cesium silver indium arsenide (CsAg$_2$In$_2$As$_3$) [P$\bar{4}$m2, No. 115], biaxially strained by +1.5% in the (001) plane, cell otherwise fixed by SevenNet-0 (machine-learned potential) -> energy relative to the unstrained cell 1.863 meV/atom, mean in-plane stress, positive in tension 0.683 GPa
vanadium molybdenum nitride (VMoN$_2$) [P$\bar{6}$m2, No. 187] by PBEsol -> lowest optical phonon at the zone centre (negative if imaginary) 239.9 cm⁻¹
magnesium sulfide (MgS$_2$) [R$\bar{3}$m, No. 166], +1.5% [0001]/[1$\bar{1}$00] shear strain by PBEsol (remark: doubtful) -> static dielectric constant 9.1
iridium cobalt silicide (IrCo$_3$Si$_4$) [R3, No. 146], under uniaxial strain of +1% in the [0001] direction by r²SCAN -> lowest optical phonon at the zone centre (negative if imaginary) 142.5 cm⁻¹
tetragonal ZrOS [P4/nmm, No. 129], +1% biaxial strain parallel to (001) by LDA -> volume 13.3 Å³ per atom [observed: unstrained ZrOS (P213): volume 15.40 Å³/atom (diffraction)]
ordered CdSe$_{0.25}$Te$_{0.75}$ [P3m1, No. 156], +2% biaxial strain parallel to (0001) by PET-OMAD-S (machine-learned potential) -> energy relative to the unstrained cell 5.715 meV/atom, mean in-plane stress, positive in tension 1.349 GPa
rock-salt CaO by r²SCAN -> mean electronic relative permittivity 3.521, long-wavelength refractive index (mean over directions) 1.877, birefringence (extraordinary less ordinary index) 0.000 [observed: electronic permittivity 3.28 (square of refractive index), refractive index 1.837 (single crystal, at 589 nm, 298 K)]
LiSbSe$_2$ [Cm, No. 8] by PET-OMAD-S+D3(BJ) (machine-learned potential) -> formation energy -0.63 eV per atom
TiSnS$_2$Se$_2$ [P3m1, No. 156] by MACE-MPA-0+D3(BJ) (machine-learned potential) -> elastic constant C44 5.82 GPa
gallium aluminum nitride (Ga$_5$AlN$_6$) [P3m1, No. 156], -0.5% biaxial strain parallel to (0001) by HSE06@PBE -> theoretical smallest direct gap 3.490 eV
CdSnSTe [R3m, No. 160] by PET-OMat-S (machine-learned potential) -> shear modulus (Hill average) 8.46 GPa, Young's modulus (Hill average) 22.63 GPa, elastic constant C11 51.44 GPa, elastic constant C12 39.55 GPa, elastic constant C13 7.56 GPa, elastic constant C33 25.82 GPa
La$_2$O$_2$Se [P$\bar{3}$m1, No. 164] by PBE -> volume 21.1 Å³ per atom [observed: volume 20.44 Å³/atom (diffraction)]
CsCl-type CoFe by LDA -> volume 10.6 Å³ per atom [observed: volume 11.66 Å³/atom (diffraction)]
lead scandium niobium oxide (Pb$_2$ScNbO$_6$) [P4/mmm, No. 123] by revTPSS (remark: doubtful) -> hole mass (harmonic mean over directions) 0.444 m_e
SrCaRu2O6 [P4/mmm], at 12 GPa by r²SCAN (remark: doubtful) -> density of states within about 0.2 eV of the Fermi level 0.200 states/eV per atom, largest spin moment on one atom 1.048 μB
CsYCdSe3 [Cmcm] by PBE -> lattice constant a 4.302 Å, lattice constant b 16.36 Å, lattice constant c 11.21 Å, density 4.809 g/cm³, mean distance to the nearest neighbour 2.865 Å, shortest distance from Cd to its first shell of neighbours 2.622 Å [observed: a = 4.239, b = 15.819, c = 11.064 Å (153 K, diffraction, on the paper's own axes), density 5.114 g/cm³ (orthorhombic, 153 K, calculated from X-ray cell)]
ZrGeTe$_4$ [Cmc2$_1$, No. 36] by HSE06@PBE -> theoretical band gap 0.64 eV [observed: band gap 0.5 eV (photoresponse onset)]
ordered Ga$_{0.75}$Al$_{0.25}$N [Pm, No. 6], +3% [010]/[001] shear strain by PBEsol -> mean electron effective mass 0.21 electron masses
cesium gadolinium bromide (Cs$_3$Gd$_2$Br$_9$) [R$\bar{3}$c, No. 167] by PBE+U -> volume 41.0 Å³ per atom
zirconium nickel silicide (ZrNiSi$_4$) [P2/c, No. 13] by PW91 -> density of states within about 0.4 eV of the Fermi level 0.300 states/eV per atom
Ti$_2$TaNi$_2$PdGe$_3$ [Amm2, No. 38] by SevenNet-l3i5 (machine-learned potential) -> volume 14.7 Å³ per atom
ordered Ga$_{0.25}$Al$_{0.75}$N [P1, No. 1], 42% unlike-species pairs, Cm ordering by r²SCAN -> density 4.029 g/cm³, mean distance to the nearest neighbour 1.894 Å
zinc-blende Si$_{0.5}$Ge$_{0.5}$, +3.6% biaxial strain parallel to (110) by PET-MAD-S 1.6 (machine-learned potential) -> energy relative to the unstrained cell 28.64 meV/atom, mean in-plane stress, positive in tension 5.639 GPa
MoS2, sheet, -1.2% biaxial strain in its plane by HSE06@PBE -> electron affinity 3.71 eV